DFT results

## TaI4 in Cmc2_1, orthorhombic
r2SCAN+rVV10 results
formation energy: -0.5 eV atom⁻¹

## chalcopyrite LiGaTe2
HSE06 results
theoretical Eg: 2.5 eV
experiment: band gap = 2.41 eV

## La2ScAl3 in P6_3/mmc, hexagonal
r2SCAN results
formation energy: -0.5 eV atom⁻¹

## K2(BH4)H in R3m, rhombohedral
PBE results
magnetization M: 0.0 μ_B/atom

## ZrOS in R-3m, compare: structure
PBE results
PBE band gap: 2.17 eV

## Li5PS in P4/mmm
r2SCAN+rVV10 results
magnetization M: 0.0 μ_B/atom

## KMoCl6 in P21/m
r2SCAN+U+rVV10 results
theoretical lowest direct bandgap: 0.98 eV

## BaLaCo4As4 in P4/mmm, tetragonal
r2SCAN results
volume: 19 Å^3/atom

## GdIrIn in P-62m, hexagonal
r2SCAN results
K0: 116 GPa

## Li7NS2 in P-3m1, trigonal
PBE results
mass density: 1.62 g/cm3
energy relative to competing phases: 92 meV per atom
cohesive energy Ec: 3.14 eV atom⁻¹

## LiTiOF3 in P2_1, monoclinic
r2SCAN results
theoretical lowest direct bandgap: 3.35 eV

## Ta6Ni8Be15 in Fm-3m
r2SCAN results
volume: 10 Å^3/atom